{"formula": "KSbS2", "sg": "C2/c", "xc": "HSE06", "atomic volume [Å³ per atom]": 30}
{"formula": "Ba9FeO10", "sg": "P-3m1", "xc": "r2SCAN+U", "atomic volume [Å³ per atom]": 21}
{"formula": "Mn2CrI6", "sg": "Pnnm", "xc": "r2SCAN+U+rVV10", "atomic volume [Å³ per atom]": 34}
{"formula": "K2SeS2", "sg": "P2_1", "xc": "HSE06", "computed direct gap Eg^dir [eV]": 2.19}
{"formula": "KCuO", "sg": "I4/mmm", "experimental value": "KCuO (KAgO type, I-4m2): density 3.32 g/cm³ (X-ray density)", "xc": "PBE", "D_calc [g/cm³]": 3.20, "cohesive energy (E_coh) [eV/atom]": 3.49}
{"formula": "Mg(ClO4)2", "sg": "P-3", "xc": "HSE06", "computed direct gap Eg^dir [eV]": 8.16}
{"formula": "CuIr3SiS7", "sg": "P6_3", "xc": "r2SCAN", "atomic volume [Å³ per atom]": 17}
{"formula": "K2CuZnTe4", "sg": "I-4m2", "xc": "r2SCAN", "magnetic moment per atom [Bohr magnetons per atom]": 0.0}
{"formula": "RbLiBeF4", "sg": "Pna2_1", "xc": "r2SCAN", "r2SCAN high-frequency relative permittivity": 1.85}
{"formula": "Hf2OsRhP2", "sg": "P21/m", "xc": "r2SCAN", "D_calc [g/cm³]": 13.13, "energy relative to competing phases [meV/atom]": 11, "cohesive energy (E_coh) [eV/atom]": 6.64, "density of states at the Fermi level [per eV per atom]": 0.39}
{"formula": "HAsOBr2", "sg": "P-1", "xc": "rev-vdW-DF2", "ΔEf [eV/atom]": -0.7}
{"formula": "KMnO2", "sg": "Cmcm", "xc": "r2SCAN+U+rVV10", "maximum atomic magnetic moment μ_max [Bohr magnetons]": 3.33, "magnetisation μ0M [T]": 0.00, "energy advantage of parallel spin alignment over the best alternative arrangement [meV per magnetic atom]": -43.2}
{"formula": "Sr2CoO3Cl", "sg": "P4/nmm", "xc": "PBE", "D_calc [g/cm³]": 4.68, "energy relative to competing phases [meV/atom]": 26, "cohesive energy (E_coh) [eV/atom]": 4.83, "density of states at the Fermi level [per eV per atom]": 0.30}
{"formula": "Na3LuCl6", "sg": "P2_1/c", "xc": "HSE06", "magnetic moment per atom [Bohr magnetons per atom]": 0.0}
{"formula": "Ti15N2", "sg": "P-1", "xc": "r2SCAN", "ΔEf [eV/atom]": -0.5}
{"formula": "Li3La3TlIn2", "sg": "P-62m", "xc": "r2SCAN", "magnetic moment per atom [Bohr magnetons per atom]": 0.0}
{"formula": "MoSi2-type Ti2Zn", "xc": "PBE", "magnetic moment per atom [Bohr magnetons per atom]": 0.0}
{"formula": "Na2HgO2", "sg": "I4/mmm", "xc": "PBE", "D_calc [g/cm³]": 5.72, "energy relative to competing phases [meV/atom]": -173, "cohesive energy (E_coh) [eV/atom]": 2.80}
{"formula": "CaVGe", "sg": "P4/nmm", "xc": "a learned potential, which relaxed it where DFT didn't", "MLIP-optimized volume [Å³ per atom]": 20.56, "ΔEf (MLIP-only relaxation) [eV/atom]": -0.403, "energy above hull (E_hull) from relaxation with only a machine learning interatomic potential [meV/atom]": 129}
{"formula": "NiMn12Cl20F6", "sg": "P-3", "xc": "r2SCAN+U+rVV10", "D_calc [g/cm³]": 3.11, "energy relative to competing phases [meV/atom]": 44}
{"formula": "ordered VI0.5Br2.5", "sg": "Cm", "case": "double counting: following, kelvin: 600", "xc": "PBEsol+DMFT at 600 K, paramagnetic", "largest dynamically screened local magnetic moment along a single axis in the paramagnetic phase (DMFT) [Bohr magnetons]": 2.1, "largest equal-time local moment ⟨m_z²⟩^(1/2) from dynamical mean-field theory (DMFT) [Bohr magnetons]": 2.35}
{"formula": "ZrIrSb", "sg": "Pnma", "xc": "r2SCAN+rVV10", "atomic volume [Å³ per atom]": 19}
{"formula": "PdTl5Pb2", "sg": "I4/m", "xc": "PBEsol", "atomic volume [Å³ per atom]": 27}
{"formula": "PrScGe", "sg": "I4/mmm", "xc": "PBE", "atomic volume [Å³ per atom]": 25}
{"formula": "ClO2F", "sg": "P1", "xc": "r2SCAN+rVV10", "D_calc [g/cm³]": 2.23, "energy relative to competing phases [meV/atom]": 12, "cohesive energy (E_coh) [eV/atom]": 2.27}
{"formula": "NaSi2BO6", "sg": "I-4", "xc": "r2SCAN", "magnetic moment per atom [Bohr magnetons per atom]": 0.0}
{"formula": "Ni3InH", "sg": "Pm-3m", "case": "element: H", "xc": "r2SCAN", "avg. E_bind of H in the lattice [eV/atom]": 0.55, "(V_filled − V_empty)/V_empty for H insertion [%]": 2.5, "decomposition energy after full hydrogen extraction (negative if stable) [meV/atom]": 71, "magnitude of the volume change on inserting all its H [%]": 2.5, "average binding energy per H atom [eV]": 0.55}
{"formula": "NaAgO2", "sg": "Cmcm", "xc": "r2SCAN+rVV10", "incompressibility [GPa]": 55}
{"formula": "beta-ZrNCl", "experimental value": "smallest direct gap 3.4 eV (at an unstated temperature, by optical absorption)", "xc": "HSE06", "computed direct gap Eg^dir [eV]": 3.16}
{"formula": "Hf8Pt3B6", "sg": "Cmmm", "xc": "r2SCAN", "D_calc [g/cm³]": 14.29, "energy relative to competing phases [meV/atom]": 88, "cohesive energy (E_coh) [eV/atom]": 7.10, "density of states at the Fermi level [per eV per atom]": 0.39}
{"formula": "BaGaSnH", "sg": "P3m1", "xc": "HSE06", "magnetic moment per atom [Bohr magnetons per atom]": 0.0}
{"formula": "TlBr", "sg": "P-6m2", "experimental value": "TlBr (cubic, Pm-3m): band gap 2.68 eV (298 K)", "xc": "PBE", "computed bandgap energy [eV]": 2.6}